CuInPuS3 in Cmcm, no. 63
functional: DFT (r2SCAN)
mean atomic volume: 23 Å³/atom

ThICl in P21/m, no. 11
functional: r2SCAN+rVV10
mean atomic volume: 32 Å³/atom

TcOCl2 in C2/m, no. 12
functional: r2SCAN+rVV10
mean atomic volume: 19 Å³/atom

Ba3Ni6V2O8(AsO4)4 in P1, no. 1
functional: r2SCAN+U
mean atomic volume: 13 Å³/atom

CoNi5Rh4 in C2/m, no. 12
functional: DFT (r2SCAN)
mean atomic volume: 12 Å³/atom

Gd3O4Br in Cmcm
functional: DFT (r2SCAN)
mean atomic volume: 18 Å³/atom

LaNiZr2N4 in Cmcm, no. 63
functional: DFT (r2SCAN)
mean atomic volume: 13 Å³/atom

CaMnB2O5 in P21/c, no. 14
functional: r2SCAN+U
mean atomic volume: 11 Å³/atom
experiment: volume = 10.90 Å³/atom (diffraction)